Simulation summary

Calculations on Cu1 Fe2 Na1 Se4 [No. 82] with r²SCAN+rVV10 yield a max. atomic moment of 3.44 μ_B, a μ_0M of 0.00 T and an energy advantage of parallel spin alignment over the best alternative arrangement of -430 meV per magnetic atom.

Calculations on Cr1 K1 Se1 [No. 129] with r²SCAN yield a max. atomic moment of 3.85 μ_B, a μ_0M of 0.00 T and an energy advantage of parallel spin alignment over the best alternative arrangement of -388 meV per magnetic atom.

Calculations on Fe3 Zn1 [No. 225] with r²SCAN yield a max. atomic moment of 2.89 μ_B, a μ_0M of 1.90 T, a magnitude of the spin polarization at the Fermi level of 18 % and an energy advantage of parallel spin alignment over the best alternative arrangement of 124 meV per magnetic atom.

Calculations on GdPdTl [P-62m] with r²SCAN yield a max. atomic moment of 7.14 μ_B, a μ_0M of 1.28 T, a magnitude of the spin polarization at the Fermi level of 13 % and an energy advantage of parallel spin alignment over the best alternative arrangement of 3 meV per magnetic atom.

Calculations on Cu1 F4 Rb1 [No. 123] with r²SCAN yield a max. atomic moment of 1.06 μ_B, a μ_0M of 0.00 T and an energy advantage of parallel spin alignment over the best alternative arrangement of -286 meV per magnetic atom.

Calculations on γ-FeO(OH) [No. 36] with GGA-PBE yield a max. atomic moment of 3.48 μ_B, a μ_0M of 0.00 T and an energy advantage of parallel spin alignment over the best alternative arrangement of -299 meV per magnetic atom. Experiment gives FeO(OH) (Pnma) an ordered moment of 3.8 μB (powder, for Fe, quoted from Bocquet and Kennedy). Experiment gives FeO(OH) (goethite, Pnma) a saturation magnetisation of 0.0025 T (weak parasitic ferromagnetism, approximate).

With GGA-PBE, we obtain for Cr2 Fe3 Ge2 [No. 160] a max. atomic moment of 1.52 μ_B, a μ_0M of 0.27 T and a magnitude of the spin polarization at the Fermi level of 100 %.

Calculations on Ag3 Cs3 F13 [No. 2] with r²SCAN+rVV10 (remark: the magnetic order is undecided) yield a max. atomic moment of 0.35 μ_B, a μ_0M of 0.00 T and an energy advantage of parallel spin alignment over the best alternative arrangement of -1 meV per magnetic atom.

With GGA-PBE, we obtain for Be4 Co1 Re1 [No. 216] a max. atomic moment of 0.88 μ_B, a μ_0M of 0.24 T, a magnitude of the spin polarization at the Fermi level of 7 % and an energy advantage of parallel spin alignment over the best alternative arrangement of 29 meV per magnetic atom.

Calculations on Cs1 Tc3 Te3 [No. 176] with r²SCAN+rVV10 (remark: the magnetic order is undecided) yield a max. atomic moment of 0.83 μ_B and an energy advantage of parallel spin alignment over the best alternative arrangement of -1 meV per magnetic atom.

With r²SCAN, we obtain for F1 O2 V2 [No. 15] a max. atomic moment of 1.67 μ_B, a μ_0M of 0.00 T and an energy advantage of parallel spin alignment over the best alternative arrangement of -75 meV per magnetic atom.

Calculations on Gd2 O5 Re1 [No. 85] with r²SCAN yield a max. atomic moment of 6.85 μ_B, a μ_0M of 0.00 T and an energy advantage of parallel spin alignment over the best alternative arrangement of -2 meV per magnetic atom.

With r²SCAN, we obtain for Co1 O4 Re1 [No. 65] a max. atomic moment of 2.38 μ_B, a μ_0M of 0.00 T, a magnitude of the spin polarization at the Fermi level of 0.0 % and an energy advantage of parallel spin alignment over the best alternative arrangement of -79 meV per magnetic atom.

Calculations on KCrPO4 [Pmn21] with r²SCAN (remark: the magnetic order is undecided) yield a max. atomic moment of 3.10 μ_B, a μ_0M of 0.44 T and an energy advantage of parallel spin alignment over the best alternative arrangement of 0.0 meV per magnetic atom.

Calculations on Co4 Mn1 Si2 Ti1 [No. 166] with r²SCAN yield a max. atomic moment of 3.24 μ_B, a μ_0M of 0.90 T, a magnitude of the spin polarization at the Fermi level of 100 % and an energy advantage of parallel spin alignment over the best alternative arrangement of 32 meV per magnetic atom.

Calculations on Ba4 Fe3 O10 [No. 12] with r²SCAN+U yield a max. atomic moment of 3.65 μ_B and a μ_0M of 0.00 T.

With r²SCAN+rVV10, we obtain for Mn2 N1 Ti1 [No. 123] (remark: the magnetic order is undecided) a max. atomic moment of 3.26 μ_B, a μ_0M of 0.00 T and a magnitude of the spin polarization at the Fermi level of 0.0 %.

With r²SCAN+U, we obtain for CaFe2O4 [Fd-3m] a max. atomic moment of 4.02 μ_B, a μ_0M of 0.00 T and an energy advantage of parallel spin alignment over the best alternative arrangement of -17 meV per magnetic atom. Experimentally, CaFe2O4 (Pnma) has an ordered moment of 4 μB (for Fe, 4.2 K).

Calculations on Cu2 La1 O4 [No. 15] with r²SCAN (remark: the magnetic order is undecided) yield a max. atomic moment of 0.56 μ_B, a μ_0M of 0.00 T and an energy advantage of parallel spin alignment over the best alternative arrangement of 0.0 meV per magnetic atom.

With r²SCAN, we obtain for Co1 Mn1 Si2 [No. 4] a max. atomic moment of 1.79 μ_B, a μ_0M of 0.54 T, a magnitude of the spin polarization at the Fermi level of 68 % and an energy advantage of parallel spin alignment over the best alternative arrangement of 16 meV per magnetic atom.

With r²SCAN, we obtain for Mn1 N2 W1 [No. 57] a max. atomic moment of 3.86 μ_B, a μ_0M of 0.00 T and an energy advantage of parallel spin alignment over the best alternative arrangement of -294 meV per magnetic atom.

Calculations on TiMn2Pt [F-43m] with r²SCAN yield a max. atomic moment of 3.92 μ_B, a μ_0M of 0.03 T, a magnitude of the spin polarization at the Fermi level of 16 % and an energy advantage of parallel spin alignment over the best alternative arrangement of -126 meV per magnetic atom.

Calculations on Cl6 Cs2 Rh1 [No. 139] with r²SCAN+rVV10 yield a max. atomic moment of 0.60 μ_B, a μ_0M of 0.05 T and an energy advantage of parallel spin alignment over the best alternative arrangement of 4 meV per magnetic atom.

With r²SCAN, we obtain for K2NaMoF6 [Fm-3m] a max. atomic moment of 1.69 μ_B, a μ_0M of 0.00 T and an energy advantage of parallel spin alignment over the best alternative arrangement of -1 meV per magnetic atom.

Calculations on Co2 P1 [No. 62] with r²SCAN yield a max. atomic moment of 1.23 μ_B, a μ_0M of 0.00 T and a magnitude of the spin polarization at the Fermi level of 0.0 %.

With GGA-PBE, we obtain for KFe2As2 [I4/mmm] a max. atomic moment of 2.08 μ_B, a μ_0M of 0.00 T, a magnitude of the spin polarization at the Fermi level of 0.0 % and an energy advantage of parallel spin alignment over the best alternative arrangement of -37 meV per magnetic atom.

Calculations on La1 Mn1 O3 [No. 167] with r²SCAN yield a max. atomic moment of 3.39 μ_B and a magnitude of the spin polarization at the Fermi level of 100 %. Experimentally, La1 Mn1 O3 (orthorhombic, Pnma) has an ordered moment of 3.7 μB (for Mn, 4.2 K).

With r²SCAN, we obtain for Ti2NiPd [Pmmn] a max. atomic moment of 0.26 μ_B, a μ_0M of 0.13 T, a magnitude of the spin polarization at the Fermi level of 5 % and an energy advantage of parallel spin alignment over the best alternative arrangement of 0.0 meV per magnetic atom.

Calculations on Co1 Mg2 O4 [No. 227] with r²SCAN+U yield a max. atomic moment of 3.06 μ_B, a μ_0M of 0.00 T and an energy advantage of parallel spin alignment over the best alternative arrangement of -50 meV per magnetic atom.

With r²SCAN, we obtain for Ga1 Ir1 Pt1 Si1 U1 [No. 129] a max. atomic moment of 2.32 μ_B, a μ_0M of 0.00 T, a magnitude of the spin polarization at the Fermi level of 0.0 % and an energy advantage of parallel spin alignment over the best alternative arrangement of -49 meV per magnetic atom.

With r²SCAN, we obtain for Be2 Gd1 Ni3 [No. 191] a max. atomic moment of 7.08 μ_B, a μ_0M of 1.13 T, a magnitude of the spin polarization at the Fermi level of 7 % and an energy advantage of parallel spin alignment over the best alternative arrangement of 11 meV per magnetic atom.

Calculations on Co1 Fe1 Mn1 O6 Os1 [No. 146] with r²SCAN+U yield a max. atomic moment of 4.09 μ_B, a μ_0M of 0.00 T and an energy advantage of parallel spin alignment over the best alternative arrangement of -18 meV per magnetic atom.